Relaxed structures from a DFT study of In on Pb's site in PbS (Fm-3m)

They can include metastable forms and reference structures, such as a clean host or a free molecule. Learned potentials proposed many of the starting structures, and made any amorphous part.

A periodic cell (InPb26S27, charge -1), relaxed in r2SCAN+rVV10:
54
Lattice="8.9129 0 -8.9129 0 8.9129 -8.9129 8.9129 8.9129 0" pbc="T T T"
Pb 5.964 8.914 -14.871
S 11.882 11.883 -14.867
S 14.848 14.846 -14.855
S 8.905 8.91 -14.775
S 8.921 5.921 -11.906
Pb 5.96 5.95 -11.872
Pb 11.892 5.951 -11.878
S 5.941 8.912 -11.895
Pb 8.927 8.917 -11.88
S 11.916 8.913 -11.92
Pb 5.954 11.879 -11.875
S 8.921 11.901 -11.904
Pb 11.882 11.878 -11.882
S 14.861 11.889 -11.889
S 11.89 14.846 -11.902
Pb 8.923 14.873 -11.863
Pb 5.96 2.961 -8.914
S 8.912 3.051 -8.921
S 5.931 5.926 -8.914
Pb 8.92 5.95 -8.909
S 11.898 5.921 -8.931
Pb 2.959 5.959 -8.913
In 0.008 8.916 -8.915
S 3.061 8.909 -8.93
Pb 5.951 8.917 -8.907
S 8.91 8.911 -8.918
Pb 11.879 8.917 -8.921
S 14.767 8.914 -8.915
S 5.929 11.903 -8.913
Pb 8.913 11.88 -8.921
S 11.894 11.898 -8.927
S 8.915 14.77 -8.924
Pb 5.968 14.872 -8.907
Pb 8.908 2.96 -5.962
S 2.97 5.929 -5.952
Pb 0.005 5.959 -5.96
Pb 11.878 5.953 -5.953
Pb 2.955 8.912 -5.965
Pb 5.947 11.877 -5.952
Pb 11.875 11.879 -5.954
S 5.934 2.981 -5.938
Pb 5.949 5.949 -5.944
S 8.903 5.923 -5.936
S 5.916 8.913 -5.922
Pb 8.912 8.916 -5.948
S 11.887 8.91 -5.945
S 8.908 11.898 -5.939
S 8.921 8.908 -3.068
Pb 2.959 0.001 -2.958
Pb 0.005 2.959 -2.96
S 2.982 2.98 -2.99
S 5.944 5.935 -2.978
Pb 5.967 8.915 -2.949
Pb 2.953 2.959 -0.007

A periodic cell (InPb26S27, charge +1), relaxed in r2SCAN+rVV10:
54
Lattice="8.9129 0 -8.9129 0 8.9129 -8.9129 8.9129 8.9129 0" pbc="T T T"
In 8.932 8.925 -17.807
Pb 11.885 11.893 -17.801
S 8.921 8.916 -15.114
Pb 8.939 11.893 -14.854
S 11.888 11.885 -14.851
S 14.874 14.867 -14.877
Pb 8.932 5.965 -14.849
Pb 5.979 8.923 -14.837
Pb 11.92 8.928 -14.819
Pb 14.878 11.895 -14.839
Pb 11.913 14.858 -14.826
Pb 5.941 5.941 -11.884
S 8.9 5.966 -11.867
Pb 11.895 5.952 -11.866
S 5.937 8.915 -11.886
Pb 8.915 8.927 -11.887
S 11.84 8.917 -11.859
Pb 14.857 8.921 -11.884
S 8.897 11.861 -11.867
Pb 11.899 11.896 -11.863
S 14.847 11.877 -11.891
Pb 8.921 14.864 -11.862
S 11.861 14.87 -11.863
Pb 8.924 2.984 -11.845
Pb 2.987 8.924 -11.847
S 8.91 2.656 -8.916
Pb 5.982 2.984 -8.902
Pb 2.977 5.965 -8.895
S 5.959 5.967 -8.926
Pb 8.93 5.964 -8.896
S 11.863 5.973 -8.898
S 2.708 8.916 -8.905
Pb 5.936 8.927 -8.911
S 8.916 8.92 -8.909
Pb 11.963 8.933 -8.861
S 15.108 8.909 -8.935
S 5.959 11.858 -8.927
S 11.862 11.865 -8.898
Pb 8.94 11.953 -8.885
Pb 5.964 14.863 -8.905
S 8.907 15.166 -8.919
S 5.962 2.963 -5.966
S 8.926 5.972 -5.961
S 5.968 8.917 -5.982
S 11.875 8.921 -5.952
S 8.926 11.868 -5.962
Pb 3.004 2.993 -5.908
S 2.975 5.957 -5.938
Pb 5.961 5.953 -5.931
Pb 8.965 8.934 -5.868
S 2.947 2.964 -2.95
Pb 5.948 2.987 -2.964
S 5.935 5.954 -2.978
S 8.889 8.911 -2.722

A periodic cell (InPb26S27, atomic moments summing to 0.7 μB), relaxed in r2SCAN+rVV10:
54
Lattice="8.9129 0 -8.9129 0 8.9129 -8.9129 8.9129 8.9129 0" pbc="T T T"
In 8.985 8.931 -17.754
Pb 11.931 11.903 -17.768
Pb 14.92 14.876 -17.773
S 8.883 8.915 -14.973
S 11.844 11.885 -14.892
S 14.821 14.858 -14.892
Pb 8.971 5.964 -14.809
Pb 6.01 8.929 -14.809
Pb 11.944 8.93 -14.797
Pb 8.973 11.903 -14.81
Pb 14.915 11.895 -14.802
Pb 11.942 14.87 -14.797
S 8.876 5.946 -11.922
S 5.9 8.913 -11.922
S 11.831 8.913 -11.908
S 8.871 11.879 -11.921
S 14.815 11.885 -11.92
S 11.844 14.857 -11.914
Pb 8.971 2.981 -11.815
Pb 5.997 5.953 -11.83
Pb 11.937 5.959 -11.825
Pb 3.018 8.926 -11.819
Pb 8.951 8.928 -11.839
Pb 14.911 8.923 -11.832
Pb 5.996 11.899 -11.831
Pb 11.938 11.897 -11.827
Pb 8.966 14.877 -11.821
S 8.874 2.857 -8.951
S 8.87 8.915 -8.954
S 14.873 8.912 -8.952
S 5.902 11.878 -8.953
S 8.87 14.965 -8.953
Pb 6.015 2.984 -8.857
S 5.902 5.948 -8.948
Pb 8.968 5.937 -8.861
Pb 3.019 5.966 -8.859
S 11.835 5.952 -8.943
S 2.848 8.917 -8.942
Pb 5.986 8.928 -8.876
Pb 8.967 11.943 -8.858
S 11.838 11.88 -8.947
Pb 11.958 8.932 -8.845
S 5.907 2.97 -5.984
S 2.933 5.944 -5.977
S 8.877 5.951 -5.99
S 5.916 8.912 -5.991
S 11.851 8.912 -5.971
S 8.877 11.882 -5.986
Pb 3.032 2.99 -5.881
Pb 6 5.96 -5.89
Pb 8.98 8.934 -5.874
S 2.927 2.968 -3.003
S 5.903 5.943 -3.008
S 8.871 8.913 -2.959

A periodic cell (InPb26S27, charge -1), relaxed in r2SCAN+rVV10:
54
Lattice="8.9129 0 -8.9129 0 8.9129 -8.9129 8.9129 8.9129 0" pbc="T T T"
In 8.986 8.943 -17.756
Pb 11.916 11.882 -17.783
Pb 14.922 14.889 -17.772
S 11.845 11.889 -14.89
S 14.81 14.847 -14.869
Pb 8.955 5.98 -14.823
Pb 6.012 8.929 -14.804
S 8.852 8.909 -14.787
Pb 11.922 8.926 -14.821
Pb 8.957 11.883 -14.825
Pb 14.91 11.895 -14.806
Pb 11.922 14.876 -14.82
S 8.893 5.924 -11.93
S 5.91 8.914 -11.913
S 11.875 8.916 -11.946
S 8.891 11.904 -11.93
S 14.828 11.899 -11.907
S 11.867 14.848 -11.928
Pb 8.969 2.973 -11.82
Pb 6.004 5.962 -11.824
Pb 11.935 5.964 -11.829
Pb 3.021 8.929 -11.813
Pb 8.98 8.931 -11.848
Pb 14.927 8.935 -11.814
Pb 6.003 11.895 -11.824
Pb 11.931 11.896 -11.832
Pb 8.967 14.887 -11.818
S 3.038 8.907 -8.971
S 8.861 8.912 -8.962
S 11.86 11.897 -8.953
Pb 6.005 2.973 -8.858
S 8.875 3.067 -8.948
S 5.896 5.924 -8.931
S 11.861 5.922 -8.95
Pb 3.008 5.979 -8.873
Pb 8.958 5.963 -8.872
Pb 11.908 8.931 -8.862
S 14.747 8.911 -8.948
S 5.894 11.907 -8.932
Pb 8.955 11.886 -8.874
S 8.878 14.774 -8.946
Pb 5.979 8.933 -8.848
S 5.896 2.985 -5.958
S 2.934 5.935 -5.976
S 8.874 5.923 -5.963
S 11.847 8.912 -5.975
S 8.871 11.899 -5.962
Pb 3.013 2.982 -5.903
Pb 5.999 5.964 -5.893
S 5.878 8.917 -5.949
Pb 8.966 8.931 -5.918
S 8.876 8.91 -3.077
S 2.953 2.983 -3.015
S 5.919 5.933 -2.991

A periodic cell (InPb63S64, atomic moments summing to 0.6 μB), relaxed in r2SCAN+rVV10:
128
Lattice="-11.8838 0 11.8838 0 11.8838 11.8838 -11.8838 11.8838 0" pbc="T T T"
Pb -5.924 5.944 0.021
S -11.879 11.887 2.85
Pb -5.925 2.976 2.989
S -2.954 2.975 2.985
Pb -8.895 5.946 2.99
S -5.928 5.945 2.988
Pb -11.868 8.927 2.982
S -8.901 8.918 2.984
Pb -14.823 11.888 2.976
Pb -11.868 14.849 2.982
S -14.841 11.888 5.948
Pb -11.871 11.887 5.944
S -8.903 11.888 5.947
Pb -8.896 2.977 5.96
S -5.927 2.974 5.957
Pb -11.864 5.944 5.961
S -8.897 5.945 5.957
Pb -5.925 5.947 5.96
S -2.953 5.946 5.957
Pb -14.837 8.918 5.958
S -11.869 8.918 5.951
Pb -8.896 8.916 5.96
S -5.927 8.918 5.958
Pb -17.809 11.889 5.96
Pb -14.838 14.858 5.959
S -11.868 14.856 5.952
Pb -11.868 2.961 8.944
S -8.9 2.974 8.93
Pb -14.836 5.943 8.933
S -11.87 5.94 8.93
Pb -8.899 5.946 8.93
S -5.928 5.946 8.932
Pb -17.811 8.918 8.931
S -14.843 8.913 8.925
Pb -11.871 8.912 8.925
S -8.898 8.916 8.929
Pb -5.925 8.921 8.932
S -2.958 8.915 8.927
Pb -20.793 11.888 8.945
S -17.821 11.887 8.928
Pb -14.845 11.887 8.924
S -11.878 11.886 8.889
Pb -8.893 11.887 8.931
S -5.929 11.887 8.928
Pb -17.81 14.858 8.931
S -14.843 14.861 8.926
Pb -11.871 14.864 8.927
S -8.898 14.859 8.93
Pb -5.924 14.855 8.932
Pb -14.836 17.832 8.933
S -11.87 17.833 8.93
Pb -8.899 17.83 8.93
S -11.879 2.873 11.89
Pb -14.825 2.961 11.901
S -14.839 5.94 11.899
Pb -11.87 5.926 11.899
S -8.904 5.943 11.9
Pb -20.787 8.927 11.9
S -17.818 8.918 11.9
Pb -14.844 8.912 11.898
S -11.876 8.899 11.893
Pb -8.893 8.918 11.899
S -5.929 8.921 11.9
In -23.735 11.89 11.918
S -20.92 11.887 11.89
Pb -17.825 11.887 11.898
S -14.881 11.886 11.892
Pb -11.867 11.888 11.902
S -8.898 11.887 11.889
Pb -5.894 11.887 11.902
S -2.869 11.886 11.888
Pb -20.787 14.849 11.901
S -17.817 14.856 11.901
Pb -14.842 14.864 11.898
S -11.875 14.872 11.894
Pb -8.894 14.858 11.9
S -5.928 14.855 11.901
Pb -17.807 17.832 11.904
S -14.839 17.833 11.899
S -8.904 17.832 11.899
Pb -11.87 17.851 11.899
Pb -14.824 20.817 11.9
S -11.879 20.895 11.89
Pb -14.839 5.946 14.87
S -11.869 5.943 14.865
Pb -17.808 8.916 14.873
S -14.84 8.916 14.871
Pb -11.87 8.918 14.875
S -8.899 8.919 14.87
Pb -20.785 11.888 14.868
S -17.823 11.888 14.866
Pb -14.838 11.888 14.876
S -11.88 11.887 14.871
Pb -8.897 11.888 14.872
S -5.933 11.888 14.862
S -20.785 14.858 14.868
Pb -17.808 14.86 14.874
S -14.839 14.859 14.871
Pb -11.869 14.858 14.874
S -8.899 14.857 14.87
Pb -20.778 17.831 14.875
S -17.812 17.831 14.872
Pb -14.838 17.83 14.87
S -11.869 17.832 14.865
Pb -17.809 20.801 14.872
S -14.839 20.801 14.868
Pb -14.836 8.921 17.844
S -11.869 8.921 17.84
Pb -17.804 11.889 17.848
S -14.84 11.887 17.84
S -8.908 11.888 17.836
Pb -20.779 14.861 17.845
S -17.81 14.859 17.843
Pb -14.836 14.855 17.845
S -11.868 14.855 17.84
Pb -23.748 17.832 17.846
S -20.781 17.831 17.841
Pb -17.808 17.83 17.844
S -14.837 17.829 17.84
Pb -20.781 20.8 17.844
S -17.812 20.802 17.841
Pb -11.867 11.887 17.874
Pb -14.821 11.887 20.832
S -14.841 14.859 20.812
S -17.812 17.829 20.815
Pb -23.753 20.817 20.828
S -20.785 20.801 20.813
S -11.882 11.886 20.899

A periodic cell (InPb63S64, charge +1), relaxed in r2SCAN+rVV10:
128
Lattice="-11.8838 0 11.8838 0 11.8838 11.8838 -11.8838 11.8838 0" pbc="T T T"
S -11.882 11.887 2.711
Pb -5.932 2.98 2.981
S -2.961 2.972 2.973
Pb -8.902 5.948 2.982
S -5.935 5.945 2.973
Pb -2.968 5.944 2.979
Pb -11.878 8.93 2.962
S -8.909 8.919 2.974
Pb -5.938 8.912 2.98
Pb -14.833 11.887 2.962
S -5.935 2.97 5.948
Pb -2.969 2.978 5.944
Pb -11.877 5.946 5.948
S -8.91 5.945 5.949
Pb -5.936 5.946 5.947
S -2.96 5.945 5.947
Pb -14.852 8.912 5.944
S -11.878 8.926 5.943
Pb -8.904 8.912 5.946
S -5.936 8.92 5.948
Pb -2.968 8.914 5.95
Pb -17.819 11.887 5.948
S -14.839 11.887 5.943
S -8.919 11.887 5.942
S -11.877 14.847 5.943
Pb -8.902 2.98 5.951
Pb -11.879 11.887 5.994
Pb -11.878 2.962 8.933
S -8.91 2.971 8.922
Pb -5.939 2.979 8.915
Pb -14.852 5.943 8.915
S -11.878 5.942 8.929
Pb -8.904 5.944 8.915
S -5.936 5.945 8.923
Pb -2.969 5.948 8.915
Pb -17.823 8.912 8.915
S -14.849 8.917 8.918
Pb -11.878 8.896 8.897
S -8.907 8.918 8.919
Pb -5.934 8.914 8.915
S -2.962 8.919 8.921
Pb -20.806 11.887 8.934
S -17.824 11.887 8.928
Pb -14.872 11.888 8.895
S -11.879 11.887 8.888
Pb -8.886 11.887 8.9
S -5.933 11.887 8.929
S -14.849 14.858 8.918
Pb -11.878 14.879 8.897
S -8.907 14.857 8.92
S -11.878 17.831 8.929
Pb -11.878 20.813 8.933
S -11.879 2.707 11.888
Pb -14.834 2.962 11.889
Pb -17.819 5.946 11.89
S -14.838 5.941 11.889
S -8.919 5.942 11.891
Pb -11.879 5.996 11.889
Pb -20.805 8.93 11.889
S -17.825 8.926 11.889
Pb -14.87 8.896 11.889
S -11.879 8.884 11.888
Pb -8.884 8.897 11.891
S -5.933 8.926 11.89
In -23.762 11.887 11.889
S -21.057 11.887 11.885
Pb -17.773 11.886 11.888
S -14.879 11.887 11.888
Pb -11.875 11.889 11.892
S -8.879 11.887 11.888
Pb -5.982 11.887 11.89
S -2.703 11.886 11.89
Pb -20.806 14.844 11.89
S -17.824 14.847 11.89
S -5.933 14.847 11.89
Pb -14.87 14.88 11.889
S -11.879 14.889 11.889
Pb -8.885 14.878 11.891
Pb -17.819 17.829 11.89
S -14.838 17.831 11.889
Pb -11.879 17.779 11.888
S -8.919 17.832 11.89
Pb -14.834 20.813 11.889
S -11.88 21.065 11.887
S -11.877 5.942 14.849
Pb -20.804 11.887 14.847
S -17.825 11.887 14.848
S -5.935 11.887 14.849
Pb -23.761 14.844 14.845
S -11.877 17.832 14.848
S -14.847 8.917 14.86
Pb -11.876 8.897 14.882
S -8.906 8.917 14.861
Pb -14.867 11.887 14.882
S -11.879 11.887 14.888
Pb -8.883 11.888 14.884
S -20.793 14.855 14.858
Pb -17.821 14.861 14.864
S -14.847 14.857 14.86
Pb -11.876 14.878 14.882
S -8.905 14.858 14.862
Pb -20.785 17.826 14.866
S -17.818 17.829 14.857
Pb -14.852 17.83 14.863
Pb -17.816 20.794 14.864
S -14.845 20.803 14.857
S -11.878 8.926 17.834
Pb -17.819 11.887 17.832
S -14.838 11.887 17.834
Pb -11.877 11.887 17.786
S -8.918 11.887 17.832
S -11.877 14.847 17.834
Pb -20.786 14.861 17.83
S -17.819 14.854 17.832
Pb -14.851 14.86 17.834
Pb -23.76 17.829 17.832
S -20.794 17.829 17.833
Pb -17.82 17.827 17.831
S -14.844 17.829 17.831
Pb -20.787 20.794 17.834
S -17.819 20.803 17.831
Pb -14.836 11.887 20.814
Pb -17.817 14.86 20.799
S -14.846 14.855 20.805
Pb -20.788 17.83 20.799
S -17.82 17.829 20.807
S -20.794 20.802 20.806
S -11.877 11.886 21.064

A periodic cell (InPb26S27, charge -1), relaxed in r2SCAN+rVV10:
54
Lattice="8.9129 0 -8.9129 0 8.9129 -8.9129 8.9129 8.9129 0" pbc="T T T"
S 11.947 11.899 -14.795
S 14.916 14.845 -14.775
S 8.992 8.921 -14.725
Pb 8.873 8.889 -11.891
Pb 11.845 11.86 -11.915
Pb 14.829 14.831 -11.909
S 8.994 5.935 -11.817
S 6.017 8.918 -11.816
S 11.982 8.914 -11.841
S 8.988 11.902 -11.823
S 14.928 11.889 -11.814
S 11.968 14.842 -11.828
Pb 5.936 8.895 -8.954
Pb 11.876 8.89 -8.961
Pb 8.891 5.939 -8.932
S 11.973 5.934 -8.855
Pb 14.84 11.845 -8.938
Pb 8.891 11.867 -8.932
S 11.969 11.911 -8.855
Pb 11.833 14.84 -8.949
S 8.989 3.047 -8.844
S 6.015 5.938 -8.834
S 3.112 8.932 -8.841
S 9.012 8.923 -8.829
S 14.841 8.919 -8.809
S 6.009 11.906 -8.841
S 8.992 14.784 -8.842
Pb 8.883 2.934 -5.989
Pb 5.91 5.926 -5.982
Pb 11.839 5.934 -5.988
Pb 2.915 8.895 -6.001
Pb 8.865 8.893 -5.958
Pb 14.82 8.895 -5.992
Pb 5.911 11.862 -5.976
Pb 11.843 11.859 -5.982
Pb 8.878 14.855 -5.994
S 6.003 2.983 -5.862
S 3.038 5.931 -5.882
S 8.976 5.927 -5.859
S 11.952 8.918 -5.873
S 8.974 11.906 -5.864
S 5.987 8.915 -5.845
Pb 5.92 2.946 -2.99
Pb 2.932 5.924 -3.009
Pb 8.885 5.936 -2.991
Pb 5.914 8.891 -2.998
S 9.015 8.922 -3.003
Pb 11.832 8.891 -2.999
Pb 8.889 11.845 -2.992
S 3.055 2.979 -2.917
S 6.019 5.94 -2.898
In 8.823 8.883 -0.076
Pb 2.918 2.932 -0.03
Pb 5.921 5.934 -0.025

A periodic cell (InPb63S64, charge -1), relaxed in r2SCAN+rVV10:
128
Lattice="-11.8838 0 11.8838 0 11.8838 11.8838 -11.8838 11.8838 0" pbc="T T T"
Pb -0.014 2.945 2.94
Pb -8.95 11.876 2.938
S -2.985 2.965 2.964
S -5.953 5.934 2.963
Pb -2.979 5.933 2.957
S -8.924 8.902 2.963
Pb -5.961 8.912 2.953
S -11.882 11.879 3.047
S -5.953 2.964 5.934
Pb -2.979 2.958 5.931
S -8.924 5.934 5.934
Pb -5.956 5.934 5.931
S -2.986 5.934 5.936
Pb -0.016 5.932 5.928
S -11.896 8.897 5.937
Pb -8.934 8.912 5.926
S -5.954 8.902 5.934
Pb -2.983 8.907 5.93
S -14.871 11.876 5.943
Pb -11.896 11.876 5.91
S -8.913 11.876 5.937
Pb -5.96 11.875 5.927
Pb -8.934 14.838 5.926
S -11.896 14.855 5.937
S -8.923 2.965 8.902
Pb -5.957 2.957 8.908
S -11.894 5.935 8.898
Pb -8.931 5.932 8.908
S -5.95 5.933 8.901
Pb -2.98 5.932 8.906
S -14.867 8.906 8.904
Pb -11.896 8.916 8.911
S -8.925 8.903 8.901
Pb -5.957 8.907 8.905
S -2.982 8.906 8.906
Pb -0.012 8.921 8.914
S -17.827 11.875 8.9
Pb -14.856 11.876 8.915
S -11.883 11.878 8.928
Pb -8.939 11.876 8.906
S -5.938 11.875 8.901
Pb -2.972 11.875 8.916
S -14.867 14.845 8.905
Pb -11.895 14.835 8.91
S -8.924 14.848 8.9
Pb -5.956 14.844 8.905
S -11.894 17.82 8.899
Pb -8.93 17.818 8.907
Pb -8.948 2.943 11.873
S -11.884 3.039 11.887
S -14.872 5.935 11.877
Pb -11.897 5.909 11.874
S -8.918 5.934 11.874
Pb -5.96 5.932 11.872
S -17.834 8.897 11.875
Pb -14.86 8.917 11.875
S -11.887 8.922 11.883
Pb -8.938 8.91 11.874
S -5.943 8.899 11.875
Pb -2.973 8.921 11.875
S -20.723 11.88 11.889
Pb -17.86 11.876 11.874
S -14.842 11.878 11.888
Pb -11.896 11.877 11.875
S -8.934 11.878 11.887
Pb -5.935 11.876 11.872
S -3.044 11.878 11.895
In -0.022 11.875 11.866
Pb -14.861 14.835 11.876
S -11.887 14.832 11.883
Pb -8.936 14.84 11.874
Pb -2.974 14.828 11.875
S -17.834 14.855 11.875
S -5.943 14.853 11.874
S -14.871 17.819 11.877
Pb -11.897 17.842 11.874
S -8.919 17.822 11.874
Pb -5.958 17.818 11.872
S -11.884 20.717 11.886
Pb -8.949 20.803 11.872
Pb -8.936 5.93 14.835
S -14.87 8.904 14.846
Pb -11.897 8.912 14.833
S -8.924 8.901 14.848
Pb -5.957 8.909 14.84
Pb -14.864 11.877 14.832
S -11.883 11.878 14.835
Pb -8.938 11.877 14.833
Pb -2.976 11.876 14.825
Pb -17.845 14.839 14.837
S -14.87 14.848 14.847
Pb -11.896 14.84 14.835
Pb -5.956 14.842 14.84
S -20.807 14.851 14.848
S -8.923 14.852 14.849
S -17.837 17.818 14.846
Pb -14.864 17.818 14.842
Pb -8.934 17.821 14.836
S -14.869 20.787 14.847
Pb -11.899 20.804 14.823
S -11.896 5.934 14.852
S -17.833 11.876 14.858
S -5.943 11.875 14.854
S -11.896 17.822 14.852
S -11.897 8.899 17.827
Pb -8.931 8.909 17.814
S -14.87 11.876 17.832
Pb -11.899 11.876 17.835
S -8.917 11.876 17.828
Pb -5.959 11.875 17.812
S -17.837 14.849 17.818
Pb -14.866 14.845 17.815
Pb -8.931 14.842 17.816
S -11.896 14.854 17.827
S -20.809 17.818 17.817
Pb -17.84 17.817 17.814
S -14.87 17.819 17.82
Pb -11.9 17.819 17.813
S -17.837 20.786 17.818
Pb -14.864 20.793 17.815
S -11.876 11.878 20.724
Pb -8.947 11.875 20.795
S -14.866 14.845 20.789
Pb -11.896 14.828 20.798
S -17.834 17.819 20.784
Pb -14.864 17.818 20.791
S -20.808 20.787 20.786
Pb -17.84 20.793 20.791

A periodic cell (InPb26S27, charge +1), relaxed in HSE06:
54
Lattice="8.9129 0 -8.9129 0 8.9129 -8.9129 8.9129 8.9129 0" pbc="T T T"
In 8.927 8.921 -17.811
Pb 11.885 11.893 -17.801
S 8.922 8.918 -15.106
Pb 8.934 5.966 -14.853
Pb 8.939 11.893 -14.854
S 11.885 11.883 -14.853
S 14.872 14.869 -14.877
Pb 5.98 8.924 -14.842
Pb 11.918 8.926 -14.821
Pb 14.877 11.896 -14.837
Pb 11.911 14.856 -14.828
Pb 5.948 5.942 -11.877
S 8.898 5.969 -11.864
Pb 11.897 5.954 -11.865
S 5.938 8.916 -11.885
Pb 8.916 8.927 -11.865
S 11.838 8.918 -11.86
Pb 14.867 8.922 -11.873
Pb 5.954 11.901 -11.871
S 8.898 11.857 -11.865
Pb 11.902 11.896 -11.862
S 14.845 11.876 -11.893
Pb 8.924 14.873 -11.852
S 11.861 14.87 -11.866
Pb 8.928 2.978 -11.84
Pb 2.983 8.925 -11.847
S 8.909 2.655 -8.916
Pb 5.986 2.978 -8.898
Pb 2.972 5.966 -8.893
S 5.962 5.97 -8.927
Pb 8.933 5.991 -8.893
S 11.857 5.977 -8.9
S 2.715 8.917 -8.904
Pb 5.958 8.926 -8.911
S 8.917 8.923 -8.908
Pb 11.941 8.931 -8.865
S 15.095 8.912 -8.933
S 5.961 11.854 -8.928
Pb 8.942 11.912 -8.884
S 11.854 11.859 -8.9
Pb 5.975 14.872 -8.901
S 8.908 15.165 -8.917
S 5.959 2.963 -5.966
S 8.924 5.976 -5.967
S 5.967 8.917 -5.984
S 11.869 8.922 -5.958
S 8.924 11.863 -5.969
Pb 3.005 2.999 -5.909
S 2.973 5.959 -5.939
Pb 5.962 5.954 -5.929
Pb 8.961 8.931 -5.89
S 2.946 2.964 -2.953
S 5.934 5.954 -2.978
S 8.89 8.913 -2.735

A periodic cell (InPb26S27, net moment 1 μB), relaxed in HSE06:
54
Lattice="8.9129 0 -8.9129 0 8.9129 -8.9129 8.9129 8.9129 0" pbc="T T T"
Pb 11.932 11.898 -17.767
Pb 14.93 14.889 -17.77
In 8.988 8.933 -17.748
S 8.888 8.916 -14.991
S 11.846 11.883 -14.889
S 14.816 14.855 -14.896
Pb 8.971 5.966 -14.81
Pb 6.016 8.926 -14.817
Pb 11.943 8.928 -14.794
Pb 8.973 11.899 -14.808
Pb 11.944 14.873 -14.797
S 8.87 5.946 -11.925
S 5.898 8.912 -11.926
S 11.834 8.912 -11.919
S 8.871 11.88 -11.925
S 14.809 11.881 -11.929
S 11.84 14.855 -11.917
Pb 8.967 2.972 -11.811
Pb 5.999 5.951 -11.832
Pb 11.934 5.967 -11.824
Pb 3.011 8.929 -11.813
Pb 8.958 8.93 -11.835
Pb 14.922 8.93 -11.817
Pb 6.003 11.9 -11.824
Pb 11.938 11.892 -11.815
Pb 8.968 14.886 -11.812
S 5.897 5.946 -8.954
S 8.867 8.91 -8.958
S 5.902 11.879 -8.951
S 8.874 14.976 -8.951
S 8.874 2.843 -8.948
Pb 6.014 2.972 -8.862
Pb 8.967 5.943 -8.86
Pb 3.017 5.962 -8.855
S 11.834 5.951 -8.946
S 2.831 8.912 -8.933
Pb 5.992 8.929 -8.872
Pb 11.963 8.938 -8.853
S 14.874 8.912 -8.95
Pb 8.974 11.932 -8.858
S 11.833 11.882 -8.946
S 5.903 2.97 -5.983
S 2.933 5.944 -5.977
S 8.879 5.948 -5.989
S 5.904 8.915 -5.988
S 11.847 8.915 -5.978
S 8.876 11.881 -5.99
Pb 3.03 2.992 -5.888
Pb 6.005 5.965 -5.893
Pb 8.977 8.934 -5.868
Pb 6.009 11.897 -5.888
S 2.927 2.972 -3.009
S 5.9 5.947 -3.009
S 8.872 8.911 -2.955

A periodic cell (InPb26S27, charge -1), relaxed in HSE06:
54
Lattice="8.9129 0 -8.9129 0 8.9129 -8.9129 8.9129 8.9129 0" pbc="T T T"
Pb 14.879 14.879 -17.82
Pb 8.914 5.965 -14.866
Pb 5.97 8.913 -14.874
Pb 11.863 8.92 -14.881
S 11.881 11.887 -14.868
S 14.843 14.85 -14.854
S 8.899 8.91 -14.749
S 8.915 5.923 -11.901
Pb 11.887 5.946 -11.878
Pb 5.961 5.952 -11.874
Pb 2.959 8.913 -11.865
S 5.941 8.912 -11.898
Pb 8.917 8.912 -11.882
S 11.906 8.914 -11.914
Pb 5.953 11.878 -11.879
S 8.922 11.895 -11.902
Pb 11.885 11.885 -11.887
S 14.86 11.892 -11.885
S 11.896 14.85 -11.905
Pb 8.925 14.877 -11.866
In 8.917 0.006 -8.91
Pb 5.965 2.953 -8.915
S 8.912 3.078 -8.921
S 5.933 5.923 -8.918
S 11.892 5.921 -8.925
Pb 2.961 5.965 -8.919
Pb 8.918 5.954 -8.914
S 3.08 8.909 -8.933
Pb 5.954 8.914 -8.914
S 8.915 8.908 -8.928
Pb 11.882 8.916 -8.914
S 14.743 8.914 -8.907
S 5.931 11.903 -8.913
Pb 8.915 11.872 -8.916
S 11.894 11.897 -8.931
S 8.913 14.747 -8.919
Pb 8.914 2.953 -5.965
S 2.966 5.933 -5.958
Pb 8.916 8.915 -5.953
Pb 11.876 11.877 -5.953
S 5.935 2.976 -5.941
Pb 5.954 5.948 -5.943
S 8.911 5.92 -5.947
Pb 11.882 5.948 -5.947
S 5.916 8.915 -5.928
S 11.89 8.904 -5.947
Pb 5.945 11.882 -5.947
S 8.906 11.899 -5.939
S 8.929 8.913 -3.087
Pb 0.004 2.959 -2.956
S 2.982 2.975 -2.988
S 5.943 5.934 -2.975
Pb 5.972 8.916 -2.945
Pb 2.952 2.953 -0.003

A periodic cell (InPb26S27, charge +1), relaxed in DD-RSH-CAM:
54
Lattice="8.9129 0 -8.9129 0 8.9129 -8.9129 8.9129 8.9129 0" pbc="T T T"
In 8.927 8.921 -17.812
Pb 11.885 11.895 -17.8
S 8.925 8.919 -15.1
Pb 8.94 11.895 -14.854
S 11.886 11.882 -14.852
S 14.873 14.871 -14.878
Pb 5.98 8.924 -14.843
Pb 11.919 8.926 -14.819
Pb 14.879 11.896 -14.838
Pb 11.911 14.857 -14.828
Pb 5.948 5.943 -11.878
S 8.898 5.971 -11.864
Pb 11.896 5.953 -11.864
S 5.938 8.916 -11.886
Pb 8.914 8.926 -11.869
S 11.837 8.918 -11.858
Pb 14.865 8.922 -11.875
Pb 5.954 11.901 -11.872
S 8.897 11.854 -11.865
Pb 11.9 11.896 -11.861
S 14.844 11.875 -11.893
Pb 8.924 14.87 -11.852
S 11.86 14.871 -11.865
Pb 8.927 2.979 -11.841
Pb 2.982 8.924 -11.847
S 8.909 2.662 -8.916
Pb 5.986 2.979 -8.899
Pb 2.972 5.964 -8.892
S 5.962 5.972 -8.927
Pb 8.932 5.984 -8.894
S 11.857 5.979 -8.9
S 2.721 8.918 -8.902
Pb 5.954 8.926 -8.912
S 8.918 8.923 -8.908
Pb 11.944 8.931 -8.866
S 15.091 8.913 -8.934
S 5.961 11.851 -8.928
Pb 8.941 11.918 -8.884
S 11.854 11.857 -8.9
Pb 5.975 14.87 -8.902
S 8.908 15.16 -8.917
S 5.96 2.961 -5.967
S 8.924 5.978 -5.967
S 5.969 8.917 -5.986
S 11.869 8.922 -5.957
S 8.925 11.861 -5.969
Pb 3.005 2.998 -5.909
Pb 0.022 5.964 -5.94
S 2.974 5.96 -5.939
Pb 5.963 5.953 -5.93
Pb 8.96 8.931 -5.887
S 2.945 2.962 -2.951
S 5.933 5.955 -2.978
S 8.889 8.913 -2.739
